With DFT-LDA, we obtain for the (1 0 0) ordered Ta0.5Nb0.5N surface (Imm2, no. 44) (5.8 Å film) a mean distance to the nearest neighbour of 2.086 Å, a distance between the film's outermost nuclei of 4.211 Å and a shortest distance between two atoms of 2.023 Å.
With GGA-PBE, we obtain for the (0 0 1) CeFeNiSi surface (Cmcm, no. 63) (4.0 Å film) (remark: doubtful) a density of states within about 0.2 eV of the Fermi level of 1.207 states/eV per atom and a spin polarisation near the Fermi level of -32.85 %.
With DFT-LDA, we obtain for Mn2Al2PbGe (P4mm, no. 99) a density of states within about 0.4 eV of the Fermi level of 0.647 states/eV per atom, a spin polarisation near the Fermi level of -46.56 % and a largest spin moment on one atom of 1.613 μB.
Calculations on a free-standing 2D crystal of Bi5SbTe9 (Cm, no. 8) (1 layer) with PBE+D3(BJ) yield a cleavage energy of 0.4 J/m2.
Calculations on substitutional Ti on the Nb site (site 2 of 2) in LaYNb2O8 (C2, no. 5) (1 in 4) with vdW-DF-cx (remark: doubtful: it includes the strain energy of another functional's geometry) yield a substitution energy of 1.4 eV.
With PBEsol+D3(BJ), we obtain for zinc-blende cadmium selenide (F-43m, no. 216) a volume of 27 Å³/atom. When CdSe (P63mc) is measured, the volume is 28.05 Å³/atom (diffraction).
With GGA-PBE, we obtain for Mg2Zn2Cd2SSe5 (P3m1) a density of 4.407 g/cm³, a mean distance to the nearest neighbour of 2.544 Å, a lattice constant a of 4.181 Å, a lattice constant c of 20.68 Å, a mean distance from Zn to its 4 nearest neighbours of 2.508 Å and a mean distance from Cd to its 4 nearest neighbours of 2.629 Å.
With PBE+D3(BJ), we obtain for a sheet of PtSSe (P21/m) (1 layer) a formation energy of -0.3 eV/atom.
Calculations on GeHf2N4 (Pm, no. 6) with PET-OMAD-S (machine-learned potential) yield a volume of 15 Å³/atom.
With PBEsol+D3(BJ), we obtain for the (100) surface of GaAl4P5 (I-4) (4.4 Å film) (remark: doubtful: it includes the strain energy of another functional's geometry) a surface energy of 1.4 J/m2.
With DFT-LDA, we obtain for substitutional Al on the Zn site (site 2 of 2) in 4H-zinc sulfide (under +0.5% of biaxial strain in the (0001) plane, 25% Al) a lattice constant a of 3.766 Å, a lattice constant c of 12.13 Å, a mean distance from the doped site to its 4 nearest neighbours of 2.279 Å and a change in volume per atom of -0.224 %.
Calculations on a neutral S vacancy defect (site 1 of 4) in ordered W0.5Mo0.5SSe (P3m1, no. 156) (36-atom cell) with GFN1-xTB (tight binding) yield a calculated widest gap near the Fermi level of 0.501 eV and a calculated gap between filled and empty levels of 0.501 eV. Experimentally, W0.5Mo0.5SSe (alloy, P63/mmc) has an optical gap of 1.74 eV (nanostructure, UV-Vis absorbance).
With GGA-PBEsol, we obtain for substitutional Ga on the Ge site in ordered Si0.875Ge0.125 (P-43m, no. 215) (1 in 4) (remark: doubtful) a substitution energy of 0.5 eV.
With HSE06@PBE, we obtain for the (1 0 0) tin dioxide surface (I-4, no. 82) (10.0 Å film) an ionization energy of 9.3 eV. Experiment gives SnO2 (rutile, P42/mnm) an ionisation energy of 8.5 eV.
Calculations on the (0 0 1) eta-AuSn4 surface (Ccce, no. 68) (13.1 Å film) with GGA-PBEsol (remark: doubtful: it includes the strain energy of another functional's geometry) yield a surface energy of 0.6 J/m2.
Calculations on substitutional Ti on the Nb site in sodium niobate (R3c, no. 161) (1 in 8) with MACE-MPA-0 (machine-learned potential) yield a substitution energy of 0.6 eV.
Calculations on Si substituting for Bi (site 3 of 4) in Bi4Se3Te3 (Cm) (1 in 12) with PBEsol+D3(BJ) (remark: doubtful: the moment doesn't fit the electron count, so bands are partly filled on this k-mesh) yield a net spin moment of the cell of 0.778 μB and a largest spin moment on one atom of 0.114 μB.
With GGA-PBEsol, we obtain for a neutral Mg vacancy defect (next to 3 S and 1 Se) in ordered Mg0.4Zn0.6S0.8Se0.2 (Cm, no. 8) (30-atom cell) (remark: doubtful: the moment doesn't fit the electron count, so bands are partly filled on this k-mesh) a net spin moment of the cell of 0.520 μB and a largest spin moment on one atom of 0.105 μB.
Calculations on the (11-20) GaAlO3 surface (R-3, no. 148) (7.4 Å film) with SevenNet-0 (machine-learned potential) yield a surface energy of 1.4 J/m2.
Calculations on a neutral Nb-on-Ta antisite in ordered Ta0.5Nb0.5C (Pmm2, no. 25) (32-atom cell) with GGA-PBE yield a density of states within about 0.4 eV of the Fermi level of 0.737 states/eV per atom.
Calculations on Bi substituting for Te in PtSTe (P-3m1) (1 in 8) with rev-vdW-DF2 yield a substitution energy of 0.2 eV.
Calculations on Te substituting for Se (next to 3 W) in TaWS3Se (P3m1) (1 in 6) with r²SCAN+D3(BJ) yield a substitution energy of 0.9 eV.
Calculations on IrPtGe2 (Pmn21, no. 31) with MACE-MPA-0 (machine-learned potential) yield a shear modulus (Hill average) of 61.80 GPa and a Young's modulus (Hill average) of 164.7 GPa.
With GGA-PBE, we obtain for substitutional I on the S site (next to 1 Pt and 2 Zr) in a sheet of ZrPtS2Se2 (25% I) (remark: doubtful) a net spin moment of the cell of 0.124 μB and a largest spin moment on one atom of 0.028 μB.